According to DFT-PBEsol, CuAl3As2Se2 (P-4m2) has a volume per atom of 22.1 Å^3/atom.

According to DFT-r2SCAN, Ba2OsN2 (barium osmium nitride) (I4/mmm) has a volume per atom of 22.9 Å^3/atom.

At the BLYP level, LaOs2Hg2C (lanthanum osmium mercury carbide) (P4/mmm) shows a N(E) within ~0.2 eV of E_F of 0.667 states/eV per atom.

According to WC, ordered Nb2In0.5Al0.5C (P-6m2) has a N(E) within ~0.2 eV of E_F of 0.441 states/eV per atom.

According to DFT-PBEsol, the Ni-Cu-Ga compound Ni3Cu3Ga2 (Pmmm) (-1.5% biaxial strain in the (010) plane) has a N(E) within ~0.2 eV of E_F of 0.376 states/eV per atom, an energy difference ΔE with respect to the unstrained lattice of 4.015 meV atom⁻¹ and an average of the two in-plane principal stresses (tension taken as positive) of -3.888 GPa.

According to DFT-PBEsol, Hf5TaVC3 (P3m1) has a N(E) within ~0.2 eV of E_F of 0.593 states/eV per atom, an electron spin polarization in an energy window around E_F of 0.06 % and a maximum site-projected spin moment of 0.932 μ_B.

Experiment gives In2Si2O7 (C2/m) a volume of 11.89 Å³/atom (300 K, diffraction). At the MACE-MPA-0 (machine-learned potential) level, thortveitite-type In2Si2O7 shows a volume per atom of 12.4 Å^3/atom.

According to rev-vdW-DF2, Zr2WTiTe8 (zirconium tungsten titanium telluride) (C2/m) (-4.5% biaxial strain in the (100) plane) has a computed energy gap of 0.00 eV.

According to GFN1-xTB (tight binding), Ag8Si (silver silicide) (I4/mmm) (remark: without LO-TO splitting) has an ω_max(Γ) of 162 cm^-1.

At the DSH level, UBi2O6 (uranium bismuth oxide) (P-3m1) (+1.5% biaxial strain in the (0001) plane) shows a computed direct band gap of 3.783 eV.

According to DFT-r2SCAN, Hg2ZnTe3 (mercury zinc telluride) (Immm) (on the lattice of Cd2ZnTe3) has a N(E) within ~0.2 eV of E_F of 0.527 states/eV per atom.

At the DFT-PBEsol level, Y2MnS4 (yttrium manganese sulfide) (Fd-3m) (+1% uniaxial strain along [001]) shows a σ_uniaxial (tensile > 0) of 0.547 GPa.

At the DFT-PBEsol level, the Cu-Pd-Au-Sn compound Cu2PdAuSn2 (P4/nmm) shows a B_0 of 121 GPa.

At the DFT-PBEsol level, ordered Ca3Sn0.5Si0.5O (P4/mmm) (P4/mmm order with 67% unlike pairs) shows a volume per atom of 21.1 Å^3/atom.

At the DFT-r2SCAN level, the Nb-Sn compound Nb4Sn3 (I4/mmm) shows a formation enthalpy of -0.14 eV atom⁻¹.

According to DFT-HSE06, TiNb4Mo (F-43m) (remark: without LO-TO splitting) has an ω_max(Γ) of 357 cm^-1.